Calculated properties

A15 V3Ge, Mo atom occupying a vanadium lattice site, with 16.7% molybdenum
functional: r2SCAN meta-GGA
length of lattice vector a: 4.769 angstrom
⟨dNN⟩ (dopant site, 14-fold coordination): 2.772 angstrom
ΔV/V (per-atom volumes): 2.118 %

Sn3HfS3Se5 in No. 156
functional: rVV10
length of lattice vector a: 3.831 angstrom
cell length c: 24.14 angstrom

RuO2 in P42/mnm, Mn substituting for Ru, 1 in 8
functional: r2SCAN meta-GGA
remark: doubtful: the cells may be in different spin or electronic states, so their differences needn't come from the stated change
length of lattice vector a: 4.497 angstrom
cell length c: 3.072 angstrom
ΔV/V (per-atom volumes): -0.355 %

α-CaB2H8 in No. 70
functional: HSE06 hybrid DFT
length of lattice vector a: 7.427 angstrom
b: 8.731 angstrom
cell length c: 13.07 angstrom

Ag2GeS3 in No. 8, Te atom occupying a S lattice site (next to 2 Ag and 2 Ge), substituted fraction x = 1/18
functional: HSE06 hybrid DFT
length of lattice vector a: 7.096 angstrom
b: 11.99 angstrom
cell length c: 6.530 angstrom
⟨dNN⟩ (dopant site, 4-fold coordination): 2.707 angstrom
ΔV/V (per-atom volumes): 2.023 %

Y2Mo2Ge2C, (100) film, about 9 Å thick (on the ordered crystal's own axes)
functional: DFT (PBEsol)
length of lattice vector a: 3.790 angstrom
b: 7.111 angstrom
average nearest-neighbor distance: 2.269 angstrom
vertical height h between the lowest and highest atoms: 8.005 angstrom

hafnium zirconium germanide (HfZrGe2) in No. 26, Ga atom occupying a Ge lattice site (next to 2 Ge, 4 Hf and 3 Zr), substituted fraction x = 1/16
functional: r2SCAN meta-GGA
length of lattice vector a: 3.900 angstrom
b: 5.377 angstrom
cell length c: 7.049 angstrom
⟨dNN⟩ (dopant site, 9-fold coordination): 2.779 angstrom
ΔV/V (per-atom volumes): 0.022 %

iron monoboride in No. 63
functional: DFT (PBEsol)
length of lattice vector a: 2.833 angstrom
b: 7.383 angstrom
cell length c: 2.954 angstrom
expt.: a = 2.951, b = 7.564, c = 2.953 Å (powder, X-ray diffraction, on the paper's own axes)

Rb2PtC4N4 in C2/c
functional: HSE06 hybrid DFT
length of lattice vector a: 7.751 angstrom
b: 11.14 angstrom
cell length c: 11.29 angstrom

Al2Ga2PAs3 in No. 38, Cd atom occupying an Al lattice site (next to 2 As and 2 P), substituted fraction x = 1/8
functional: r2SCAN meta-GGA
length of lattice vector a: 3.989 angstrom
b: 7.982 angstrom
cell length c: 11.29 angstrom
⟨dNN⟩ (dopant site, 4-fold coordination): 2.566 angstrom
ΔV/V (per-atom volumes): 1.242 %

francium copper sulfide (FrCu3S2) in No. 164, Ag atom occupying a Cu lattice site, substituted fraction x = 1/18
functional: r2SCAN meta-GGA
length of lattice vector a: 5.395 angstrom
cell length c: 6.855 angstrom
⟨dNN⟩ (dopant site, 2-fold coordination): 2.402 angstrom
ΔV/V (per-atom volumes): 0.914 %

scandium palladium aluminum silicide (Sc3Pd2Al3Si) in No. 157, Au atom occupying a Pd lattice site, substituted fraction x = 1/12
functional: r2SCAN meta-GGA
length of lattice vector a: 7.103 angstrom
cell length c: 3.620 angstrom
⟨dNN⟩ (dopant site, 9-fold coordination): 2.812 angstrom
ΔV/V (per-atom volumes): 0.274 %

calcium magnesium sulfide (Ca2MgS3) in No. 164, Se atom occupying a S lattice site (next to 6 Ca), substituted fraction x = 1/12
functional: r2SCAN meta-GGA
length of lattice vector a: 3.927 angstrom
cell length c: 9.626 angstrom
⟨dNN⟩ (dopant site, 6-fold coordination): 2.865 angstrom
ΔV/V (per-atom volumes): 1.129 %

intermetallic CoNiAl6 in No. 160
functional: r2SCAN meta-GGA
length of lattice vector a: 2.766 angstrom
cell length c: 52.01 angstrom
volumetric mass density: 4.041 g cm⁻³
average nearest-neighbor distance: 2.615 angstrom
shortest nearest-neighbor distance: 2.437 angstrom

MgAuZn2 in I4/mmm
functional: r2SCAN meta-GGA
length of lattice vector a: 4.046 angstrom
cell length c: 7.656 angstrom

CdHg3Zn2S6 in P3m1, B substituting for Zn (site 2 of 2), 1 in 6
functional: r2SCAN meta-GGA
length of lattice vector a: 4.009 angstrom
cell length c: 20.12 angstrom
⟨dNN⟩ (dopant site, 4-fold coordination): 2.012 angstrom
ΔV/V (per-atom volumes): -1.276 %

BiSb3Se4Te2, Br atom occupying a Te lattice site (next to 1 Bi and 5 Sb) in a sheet, substituted fraction x = 1/4
functional: r2SCAN meta-GGA
length of lattice vector a: 4.189 angstrom
b: 7.239 angstrom
vertical height h between the lowest and highest atoms: 7.341 angstrom
⟨dNN⟩ (dopant site, 6-fold coordination): 3.240 angstrom
relative variation of the area per atom: 1.276 %

ZrTiCu in I4mm
functional: r2SCAN meta-GGA
length of lattice vector a: 3.077 angstrom
cell length c: 10.91 angstrom
volumetric mass density: 6.517 g cm⁻³
average nearest-neighbor distance: 2.723 angstrom
shortest nearest-neighbor distance: 2.621 angstrom

chalcopyrite CuBS2, Ge atom occupying a Cu lattice site, substituted fraction x = 1/8
functional: r2SCAN meta-GGA
length of lattice vector a: 5.107 angstrom
cell length c: 8.881 angstrom
⟨dNN⟩ (dopant site, 4-fold coordination): 2.479 angstrom
ΔV/V (per-atom volumes): 2.954 %

calcium lanthanum yttrium telluride (Ca3LaY3Te8) in No. 166, W atom occupying an Y lattice site, substituted fraction x = 1/6
functional: r2SCAN meta-GGA
length of lattice vector a: 8.713 angstrom
cell length c: 21.87 angstrom
⟨dNN⟩ (dopant site, 6-fold coordination): 2.904 angstrom
ΔV/V (per-atom volumes): -2.558 %

Sn3Ge2 in F222, Si substituting for Sn (site 2 of 3), 1 in 18
functional: r2SCAN meta-GGA
length of lattice vector a: 6.176 angstrom
b: 6.177 angstrom
cell length c: 30.95 angstrom
⟨dNN⟩ (dopant site, 4-fold coordination): 2.541 angstrom
ΔV/V (per-atom volumes): -1.903 %

intermetallic Ti3Ni in No. 223, Co atom occupying a Ni lattice site, substituted fraction x = 1/8
functional: r2SCAN meta-GGA
length of lattice vector a: 4.914 angstrom
⟨dNN⟩ (dopant site, 12-fold coordination): 2.732 angstrom
ΔV/V (per-atom volumes): -0.179 %

intermetallic Ta9Nb2 in No. 12
functional: r2SCAN meta-GGA
length of lattice vector a: 15.53 angstrom
b: 4.666 angstrom
cell length c: 5.485 angstrom
volumetric mass density: 15.17 g cm⁻³
average nearest-neighbor distance: 2.845 angstrom
β angle of the conventional unit cell: 90.20 deg

Ti2SiN in R-3m
functional: r2SCAN meta-GGA
length of lattice vector a: 2.980 angstrom
cell length c: 19.52 angstrom
volumetric mass density: 4.574 g cm⁻³
average nearest-neighbor distance: 2.233 angstrom
mean nearest-neighbour (NN) distance of silicon for a coordination number of 12: 2.846 angstrom

Ge8SSe6Te in No. 1, Cl atom occupying a Se lattice site (site 3 of 6), substituted fraction x = 1/12
functional: DFT (PBEsol)
length of lattice vector a: 3.907 angstrom
b: 7.094 angstrom
cell length c: 13.60 angstrom
⟨dNN⟩ (dopant site, 6-fold coordination): 2.932 angstrom
ΔV/V (per-atom volumes): 0.306 %

Sc4Sb3Te in No. 65
functional: r2SCAN meta-GGA
length of lattice vector a: 8.325 angstrom
b: 11.76 angstrom
cell length c: 4.158 angstrom

Y4FeGe8 in Pmm2, Ga substituting for Ge (site 1 of 8), 1 in 16
functional: r2SCAN meta-GGA
length of lattice vector a: 3.965 angstrom
b: 4.127 angstrom
cell length c: 16.32 angstrom
⟨dNN⟩ (dopant site, 8-fold coordination): 3.003 angstrom
ΔV/V (per-atom volumes): -0.074 %

RuTlF6 in R-3, Pd substituting for Ru, 1 in 4
functional: r2SCAN meta-GGA
length of lattice vector a: 5.445 angstrom
cell length c: 15.32 angstrom
⟨dNN⟩ (dopant site, 6-fold coordination): 1.906 angstrom
ΔV/V (per-atom volumes): -3.796 %

Ga2Al3As3Sb2 in Imm2
functional: r2SCAN meta-GGA
length of lattice vector a: 4.155 angstrom
b: 4.159 angstrom
cell length c: 29.29 angstrom

hexagonal BaTiO3 in P63/mmc, Ag substituting for Ti (site 1 of 2), 1 in 6
functional: r2SCAN meta-GGA
length of lattice vector a: 5.763 angstrom
cell length c: 14.05 angstrom
⟨dNN⟩ (dopant site, 6-fold coordination): 2.091 angstrom
ΔV/V (per-atom volumes): 1.977 %

sodium barium tantalum oxide (NaBa3TaO6) in No. 167, Ge atom occupying a Ta lattice site, substituted fraction x = 1/4
functional: r2SCAN meta-GGA
length of lattice vector a: 10.25 angstrom
cell length c: 11.91 angstrom
⟨dNN⟩ (dopant site, 6-fold coordination): 1.946 angstrom
ΔV/V (per-atom volumes): -1.101 %

intermetallic Au2InSn3 in No. 187, Zn atom occupying an Au lattice site (next to 1 Au, 1 In and 6 Sn), substituted fraction x = 1/12
functional: r2SCAN meta-GGA
length of lattice vector a: 4.383 angstrom
cell length c: 17.95 angstrom
⟨dNN⟩ (dopant site, 8-fold coordination): 2.837 angstrom
ΔV/V (per-atom volumes): -0.402 %